DFT results

We ran HSE on hcp Ag (P63/mmc) (+1% biaxial strain in the (11-20) plane) and found that its calculated E$_{g}$ is 0.0 eV. As measured, unstrained Ag (Fm-3m) has a band gap of 0 eV (a metal, no gap).

When CsRbP2F8 (C2) is calculated with LDA, the calculated smallest direct gap is 4.452 eV.

We ran OFR2 on AgNi$_{2}$VS$_{4}$ (P$\bar{4}$2m) (+1.2% axial strain in the [110] direction) and found that its density of states N(E) averaged over approximately E$_{F}$ ± 0.2 eV is 0.636 states/eV per atom, its spin polarisation near the Fermi level is -78.65 % and its maximum local spin moment is 0.637 μB.

When CsYHgBr$_{6}$ (P312) (pressure: 1 GPa) is calculated with GGA-PBEsol, the volume is 36 Å3/atom.

We ran HSE on BaCuAs (P$\bar{6}$m2) and found that its calculated E$_{g}$ is 0.7 eV.

We ran TASK on Li$_{2}$GeMoN$_{4}$ (I$\bar{4}$) ((001) biaxial strain, ε = +2%) and found that its calculated smallest direct gap is 2.382 eV.

We ran r²SCAN on ZrZnSn$_{2}$ (P4/mmm) (keeping the ZrZnAl$_{2}$ lattice) and found that its density of states N(E) averaged over approximately E$_{F}$ ± 0.2 eV is 0.417 states/eV per atom and its average band velocity magnitude at E$_{F}$ is 7.538 10⁵ m/s.

We ran r²SCAN+SOC on antiperovskite Sc3InN (Pm-3m) (-1.2% uniaxial strain along [110]) and found that its volume is 18 Å3/atom. Measurements on unstrained Sc3InN (Pm-3m) find a volume of 17.60 Å³/atom (diffraction).

We ran r²SCAN on Lu$_{2}$TeH$_{4}$ (R$\bar{3}$m) and found that its bulk modulus B$_{0}$ is 84 GPa.

We ran GGA-PBEsol on Hf$_{2}$CTe (R$\bar{3}$m) and found that its density of states N(E) averaged over approximately E$_{F}$ ± 0.2 eV is 0.339 states/eV per atom, its average band velocity magnitude at E$_{F}$ is 3.953 10⁵ m/s, its isotropic shear modulus μ (Hill approximation) is 90.60 GPa, its VRH Young's modulus is 226.4 GPa, its elastic constant C$_{11}$ is 273.1 GPa and its elastic constant C$_{12}$ is 72.51 GPa.

When Ag$_{3}$TiAl$_{4}$ (P4/mmm) is calculated with TM, the calculated E$_{g}$ is 0.0 eV.

When rock salt aluminum antimonide (Fm$\bar{3}$m) is calculated with GGA-PBEsol, the density of states N(E) averaged over approximately E$_{F}$ ± 0.4 eV is 0.492 states/eV per atom and the Γ-point frequency of the computational cell's topmost phonon branch is 213.7 cm^-1.

When MoAl$_{3}$Cu$_{2}$ (P4/mmm) is calculated with EAM (force field) (remark: doubtful: it relaxed to a cell whose proportions differ from the given one's by over 8%), the volume is 16 Å3/atom.

We ran r²SCAN on CoGaSn (F-43m) and found that its enthalpy of formation is 0.0 eV atom⁻¹.

We ran r²SCAN+rVV10 on HfFeGa$_{5}$ (P4/mmm) and found that its volume is 16 Å3/atom.

When GeSi$_{7}$ (R3m) (keeping the SnSi$_{7}$ lattice) is calculated with r²SCAN, the calculated E$_{g}$ is 0.8 eV.

We ran SevenNet-l3i5 (machine-learned potential) on Ta$_{3}$W$_{2}$Ru (P4/mmm) and found that its bulk modulus B$_{0}$ is 236 GPa.

When Au$_{4}$Al$_{3}$ (I4/mmm) is calculated with SevenNet-0 (machine-learned potential), the volume is 17 Å3/atom.

When Sr$_{2}$Au$_{4}$ZnAgAl$_{4}$ (C2/m) is calculated with PET-MAD-S 1.6 (machine-learned potential) (remark: without LO-TO splitting), the ω$_{max}$(Γ) is 295 cm^-1.

When Au2SnSb (R-3m) is calculated with r²SCAN, the lowest Γ-point phonon frequency excluding acoustic modes (imaginary reported as negative) is 81.59 cm^-1.

We ran r²SCAN on Mo2Nb2CN3 (Pmm2) (on the lattice of Ta2Nb2CN3) and found that its bulk resistivity at room temperature is 21 μΩ cm.

We ran GGA-PBEsol on Ti$_{4}$AuC$_{2}$S (P$\bar{6}$m2) and found that its elastic constant C$_{33}$ is 336.2 GPa, its elastic constant C$_{44}$ is 62.58 GPa, its VRH Poisson's ratio is 0.304, its polycrystalline longitudinal elastic wave velocity v$_{l}$ is 6.378 km s⁻¹, its transverse acoustic velocity v$_{T}$ in polycrystalline form is 3.386 km s⁻¹ and its Debye temperature Θ$_{D}$ from the average sound velocity is 481.3 K.

When CdAt$_{2}$ (P$\bar{3}$m1) is calculated with HSE06+D3, the lattice parameter a is 4.372 Å, the c-axis lattice parameter is 7.174 Å, the density is 7.446 g cm⁻³, the mean NN distance is 3.086 Å and the Cd–neighbour distance averaged over the 6 closest atoms is 3.086 Å.

When CsSiSe3 (P-1) is calculated with r²SCAN, the calculated E$_{g}$ is 1.8 eV.